First-principles data

According to PBE, a sheet of Ga2SSeTe (on the lattice of Sb2SSeTe) (remark: doubtful) has a vacuum work function of 6.0 eV.

At the PBEsol level, an atomically thin sheet of sodium tetrachlorobismuthate (NaBiCl4) (+2% in-plane biaxial strain) shows an ionization potential of 7.5 eV.

At the r2SCAN+D3(BJ) level, Sc4O3S3 [P2/m, monoclinic] shows a computed direct band gap of 0.427 eV.

At the rev-vdW-DF2 level, lead scandium tantalate (Pb2ScTaO6) [Pmm2, orthorhombic] shows a computed electronic band gap of 2.6 eV.

According to LDA, Ga3PAs2 [I-4m2, tetragonal] (in the Al3PAs2 lattice) has a hole conductivity effective mass (directional harmonic mean) of 0.109 m_0.

According to PET-MAD-S 1.6 (machine-learned potential), Al3PAsSb [P3m1, trigonal] (-3% biaxial strain parallel to (0001)) has an elastic strain energy of 19.63 meV/atom and a mean biaxial stress (tension positive) of -4.530 GPa.

At the r2SCAN level, NiFe [Pm-3m] shows a net magnetic moment μ of 1.9 μB per atom. Experiment gives Fe0.5Ni0.5 (alloy, Fm-3m) a saturation moment per atom of 1.65 μB (magnetisation).

According to PBE, FeBC [P63mc] (+1% biaxial strain in the (11-20) plane) has a volume per atom of 8 Å³ per atom.

At the PBEsol level, Ga6P2AsSb3 [Pmm2, orthorhombic] (in the In6P2AsSb3 lattice) shows a Voigt–Reuss–Hill shear modulus of 25.44 GPa, an E_VRH of 52.68 GPa, a Poisson's ratio (Hill) of 0.035, a longitudinal wave speed c_L in a polycrystal of 3.542 km/s, a transverse elastic wave velocity in the polycrystal of 2.459 km/s and a Θ_D (elastic) of 255.4 K.

According to PET-OMat-S (machine-learned potential), InGaSb2 [Cm, monoclinic] has a volume per atom of 33 Å³ per atom.

According to MACE-MPA-0 (machine-learned potential), Ga2NAs [P3m1, trigonal] (+1% uniaxial strain parallel to [11-20]) has a volume per atom of 17 Å³ per atom.

At the PET-MAD-S 1.6 (machine-learned potential) level, CsCl-type MgAg (remark: without LO-TO splitting) shows a highest-frequency Γ mode without LO–TO splitting of 206 cm^-1.

According to PBEsol, GeSi2 [C2/m, monoclinic] (uniaxial ε_[100] = +3.6%, ε_⊥ = 0) (remark: without LO-TO splitting) has a highest-frequency Γ mode without LO–TO splitting of 470 cm^-1.

At the RPBE level, ferroelectric LiNbO3 [R3c] shows a computed electronic band gap of 3.4 eV. Experimentally, it has an optical gap of 3.85 eV (optical absorption).

At the r2SCAN level, ruthenium monosilicide (RuSi) [P2_13, cubic] (in the CoSi lattice) shows a Voigt–Reuss–Hill shear modulus of 220.6 GPa, an E_VRH of 588.6 GPa, a stiffness matrix element C11 of 879.2 GPa, a stiffness matrix element C12 of 446.1 GPa and a stiffness matrix element C44 of 223.4 GPa.

According to PBEsol, Ruddlesden-Popper Sr2MnO4 (remark: not the ground state) has a volume per atom of 13 Å³ per atom. In experiments on it, the volume is 12.80 Å³/atom (diffraction).